First-principles data

Calculations on the (112) surface plane of Nb5Si3 in I4/mcm (Nb-terminated, with 2 Nb beneath) with r2SCAN yield a vacuum work function of 3.8 eV.
With r2SCAN, we obtain for the (0001) surface plane of NiPY in P63/mmc (terminated by half a layer of Y, with NiP beneath) a vacuum work function of 2.6 eV.
Calculations on the (101) surface plane of Na2OSb2Ti2 in I4/mmm (TiO-terminated, with Na beneath) with r2SCAN yield a vacuum work function of 2.5 eV.
Calculations on the (100) surface plane of monoclinic Ge2LaPt2 in P21/c (Ge-terminated, with 2 Pt beneath) with r2SCAN yield a vacuum work function of 4.8 eV.
Calculations on the (001) surface plane of Cu4Ge4Sc3 in Immm (terminated by half a layer of Sc, with ScGe2 beneath) with r2SCAN yield a vacuum work function of 2.9 eV.
As measured, Ge2Sb2Te5 (metastable rock salt, Fm-3m) has a work function of 5.1 eV (film, (111) face, laser photoemission). With r²SCAN+rVV10, we obtain for the (20-1) surface plane of Ge2Sb2Te5 in Cm (terminated by half a layer of Te, with Te and Ge beneath) a vacuum work function of 5.1 eV.
Calculations on the (001) surface plane of AuLa5Se4 in Immm (LaSe-terminated, with LaSe, LaSe and LaAu beneath) with r²SCAN+rVV10 yield a vacuum work function of 2.3 eV.
Calculations on the (101) surface of Ga2GeTe in I-42d (ending in half a plane of Te over Ga) with r²SCAN+rVV10 yield a vacuum work function of 5.1 eV.